First-principles data

[r2SCAN] IrPSb in P2_12_12: enthalpy of formation = -0.58 eV/atom
[r2SCAN+D4] Br3Cl6P in P1: enthalpy of formation = -0.49 eV/atom
[HSE06+D3] 1T-Br2CGd2: enthalpy of formation = -1.42 eV/atom
[r2SCAN] CuRbSe3Th in Cmcm: enthalpy of formation = -1.56 eV/atom
[PBE] Na3Sb3U2 in P6_3/mcm: enthalpy of formation = -0.27 eV/atom
[r2SCAN+U] MgNiO3 in C2/m: enthalpy of formation = -1.57 eV/atom
[r2SCAN+rVV10] K3Sc3Ti2O10 in Cmcm: enthalpy of formation = -3.23 eV/atom
[PBE] ScZr2 in I4/mmm: enthalpy of formation = 0.04 eV/atom
[r2SCAN] Hf9Re4Sn in P6_3/mmc: enthalpy of formation = -0.30 eV/atom
[r2SCAN] Ba2CrRuO6 in P-3m1: enthalpy of formation = -2.41 eV/atom
[r2SCAN] Ba5Cd2Pd in Fmmm: enthalpy of formation = -0.33 eV/atom
[PBE] KScS2 in R-3m: enthalpy of formation = -1.77 eV/atom
[r2SCAN] ZrNiSi in F-43m: enthalpy of formation = -0.88 eV/atom
[r2SCAN] BC3IrN3 in C2/m, NM calculation: enthalpy of formation = 0.11 eV/atom
[r2SCAN] ordered Cs0.5K0.5F in Fd-3m: enthalpy of formation = -2.87 eV/atom
[r2SCAN] FeMnO6Sm2 in P2_1/c: enthalpy of formation = -2.89 eV/atom
[LDA] Ba2Hg3I2O4 in C2/m: enthalpy of formation = -1.41 eV/atom
[r2SCAN] B11 AgTi: enthalpy of formation = -0.05 eV/atom; vs experiment: formation enthalpy = -3.199 kJ/mol (powder, direct synthesis calorimetry)
[r2SCAN] BiRhY in P-62m: enthalpy of formation = -0.83 eV/atom
[r2SCAN] RbH2PO4 in P21/c: enthalpy of formation = -1.46 eV/atom; vs experiment: RbH2PO4 (I-42d): formation enthalpy = -1562.9 kJ/mol (298 K)
[r2SCAN+rVV10] SmBiS in P4/nmm: enthalpy of formation = -1.48 eV/atom
[r2SCAN+rVV10] BaPb2IF5 in P4/nmm: enthalpy of formation = -2.88 eV/atom
[r2SCAN] CuLa2O4 in P4/nmm: enthalpy of formation = -2.86 eV/atom
[r2SCAN] MnRb2Se2 in Ibam: enthalpy of formation = -1.29 eV/atom
[r2SCAN+rVV10] Bi2KO4 in R32: enthalpy of formation = -1.22 eV/atom
[PBEsol] FeGe3V4 in P-31m: enthalpy of formation = -0.31 eV/atom
[r2SCAN] ottemannite (S3Sn2) in Pnma: enthalpy of formation = -0.49 eV/atom; vs experiment: formation enthalpy = -254 kJ/mol (at 298 K, by Knudsen effusion)
[r2SCAN+rVV10] YAcSeS2 in Cmc21: enthalpy of formation = -2.46 eV/atom
[r2SCAN+D3] GaPt2SbZr2 in Pmn2_1: enthalpy of formation = -1.12 eV/atom
[r2SCAN] CoAlSi in Pnma: enthalpy of formation = -0.39 eV/atom
[r2SCAN] Ga2HHo3Mg3Rh in Amm2: enthalpy of formation = -0.60 eV/atom
[r2SCAN+rVV10] AlF6LiRb2 in P6_3mc: enthalpy of formation = -3.51 eV/atom